{"compound": "orthorhombic YSc₂Rh₃Ni₃In₃", "space_group": "Imm2", "method": "LDA", "density of states within about 0.4 eV of the Fermi level [states/eV per atom]": 0.655}
{"compound": "cubic Cs₃TeO₄Cl", "space_group": "P4̄3m", "method": "r2SCAN", "calculated band gap [eV]": 3.72}
{"compound": "Mg2GeSiP4", "space_group": "I-4", "method": "PBEsol", "hole mass (harmonic mean over directions) [m_e]": 0.335, "shear modulus (Hill average) [GPa]": 30.94, "Young's modulus (Hill average) [GPa]": 81.16, "elastic constant C11 [GPa]": 114.1, "elastic constant C12 [GPa]": 52.48}
{"compound": "rhombohedral Rh₂PtNiAl₄", "space_group": "R3̄m", "system": "applied [11̄00]–[0001] shear of +3%", "method": "MACE-MPA-0 (machine-learned potential)", "energy relative to the unstrained cell [meV/atom]": 1.734, "shear stress [GPa]": 1.395}
{"compound": "CsAg2ScP2O8", "space_group": "P-3m1", "method": "PBEsol", "bulk modulus [GPa]": 83}
{"compound": "MoVIr2", "space_group": "P4/mmm", "method": "optB86b-vdW", "volume [Å³/atom]": 14.3}
{"compound": "hexagonal CaAuGe", "space_group": "P6₃/mmc", "system": "in the unit cell of CaPtGe", "method": "r2SCAN", "mean distance to the nearest neighbour [Å]": 2.702, "mean distance from the Au site to its 3 nearest neighbours [Å]": 2.458}
{"compound": "rock-salt GaN", "system": "+4.5% equibiaxial strain in (110)", "method": "HSE06", "volume [Å³/atom]": 10.0, "experimental value": "unstrained GaN (P63mc): volume 11.52 Å³/atom (diffraction)"}
{"compound": "tetragonal BaAgGa₃", "space_group": "I4̄m2", "method": "PBEsol", "volume [Å³/atom]": 22.1}
{"compound": "monoclinic Cd₂Hg₃STe₄", "space_group": "Cm", "method": "r2SCAN", "volume [Å³/atom]": 33.3}
{"compound": "hexagonal Ta₄Nb₃", "space_group": "P6/mmm", "method": "PET-OMAD-S (machine-learned potential)", "volume [Å³/atom]": 18.0}
{"compound": "LaTaN2O", "space_group": "Pmc21", "method": "HSE06", "mean electron mass [m_e]": 0.49}
{"compound": "ε-Ag3Sn", "space_group": "Pmmn", "system": "+1% biaxial strain in the (001) plane", "method": "MACE-MPA-0 (machine-learned potential)", "remark": "without LO-TO splitting", "top optical phonon [cm-1]": 126}
{"compound": "monoclinic GeSi₇", "space_group": "Cm", "system": "-1.6% equibiaxial strain in (001)", "method": "PET-OMAD-S (machine-learned potential)", "lowest optical phonon at the zone centre (negative if imaginary) [cm⁻¹]": 79.96}
{"compound": "monoclinic Ba₂Sr₄Se₃Te₃", "space_group": "C2/m", "method": "PBEsol", "energy of formation [eV/atom]": -1.89}
{"compound": "rhombohedral InGa₂AlO₆", "space_group": "R3̄", "method": "MACE-MPA-0 (machine-learned potential)", "shear modulus (Hill average) [GPa]": 82.56, "Young's modulus (Hill average) [GPa]": 211.2, "elastic constant C11 [GPa]": 346.8, "elastic constant C12 [GPa]": 144.5, "elastic constant C13 [GPa]": 65.42, "elastic constant C33 [GPa]": 239.9}
{"compound": "rhombohedral HgGeSb₂", "space_group": "R3̄m", "method": "PBEsol", "remark": "without LO-TO splitting", "top optical phonon [cm-1]": 139}
{"compound": "trigonal Zn₂Cd₄SeTe₅", "space_group": "P3m1", "method": "PBEsol", "lowest optical phonon at the zone centre (negative if imaginary) [cm⁻¹]": 20.23}
{"compound": "hexagonal CaZnOTe", "space_group": "P6₃mc", "method": "PBEsol", "static permittivity": 13.5}
{"compound": "cubic MgZrIrIn", "space_group": "F4̄3m", "system": "+3% equibiaxial strain in (001)", "method": "r2SCANh", "calculated band gap [eV]": 1.19}
{"compound": "cubic BaFeO₃", "space_group": "Pm3̄m", "system": "-0.75% equibiaxial strain in (001)", "method": "BEEF-vdW", "density of states within about 0.2 eV of the Fermi level [states/eV per atom]": 0.242, "spin polarisation near the Fermi level [%]": -14.11, "largest spin moment on one atom [μB]": 2.947, "energy relative to the unstrained cell [meV/atom]": 1.066, "mean in-plane stress, positive in tension [GPa]": -1.739}
{"compound": "TiRh2Si", "space_group": "Fmmm", "method": "SevenNet-0 (machine-learned potential)", "volume [Å³/atom]": 14.0}
{"compound": "tetragonal LaAuZn₃", "space_group": "I4mm", "method": "HSE06", "remark": "doubtful: it relaxed to a cell whose proportions differ from the given one's by over 8%", "density of states within about 0.2 eV of the Fermi level [states/eV per atom]": 0.475}
{"compound": "trigonal Cd₃HgMn₂Te₆", "space_group": "P3m1", "method": "SevenNet-0+D3(BJ) (machine-learned potential)", "remark": "not the ground state", "shear modulus (Hill average) [GPa]": 6.26, "Young's modulus (Hill average) [GPa]": 17.80, "elastic constant C11 [GPa]": 46.29, "elastic constant C12 [GPa]": 33.88, "elastic constant C13 [GPa]": 32.59, "elastic constant C33 [GPa]": 55.01}